Simulation summary

| Formula | Space group | Case | Theory | Remark | Average volume per atom [Å³ per atom] | experiment |
|---|---|---|---|---|---|---|
| Ir4Zn3Si | I4/mmm | - | r2SCAN+SOC | - | 13 | - |
| OCl2 | I41/amd | at 2 GPa | rev-vdW-DF2 | - | 19 | - |
| Au4Co3IrTe8 | R-3m | - | r2SCAN+rVV10 | - | 25 | - |
| CoCu3Al6 | P3m1 | -1% uniaxial strain along [1-100] | MACE-MPA-0 (machine-learned potential) | - | 14 | - |
| In4AlN4As | R3m | +2.4% uniaxial strain along [0001] | DFT (PBEsol) | - | 16 | - |
| HfFe4Co | F-43m | - | PET-OMat-S (machine-learned potential) | - | 13 | - |
| Ni3AuIn2 | P6/mmm | - | r2SCAN meta-GGA | - | 17 | - |
| Ho2CN2O2 | P-3m1 | - | DFT (PBEsol) | - | 14 | - |
| AlGaN2 | P3m1 | - | r2SCAN meta-GGA | - | 11 | - |
| MgLa2CoC | P4/mmm | at 6 GPa | DFT (PBEsol) | - | 20 | - |
| ICl3 | P-1 | at 0.5 GPa | HSE06+D3 | - | 31 | ICl3 (P-1) at ambient pressure: volume 29.24 Å³/atom (123 K, diffraction) |
| Mg5Zr4 | I4/mmm | - | r2SCAN+D3(BJ) | - | 22 | - |
| Zr5TaGe4 | P4/m | -1% biaxial strain in the (001) plane | DFT (PBEsol) | - | 18 | - |
| AlSbSe2Te | P3m1 | - | HSE06+D3(BJ) | - | 24 | - |
| SnGe4C | Cm | -1.5% uniaxial strain along [001] | PET-OMAD-S (machine-learned potential) | - | 20 | - |
| Sr2MnReO6 | Fm-3m | at 8 GPa | r2SCAN meta-GGA | doubtful | 12 | - |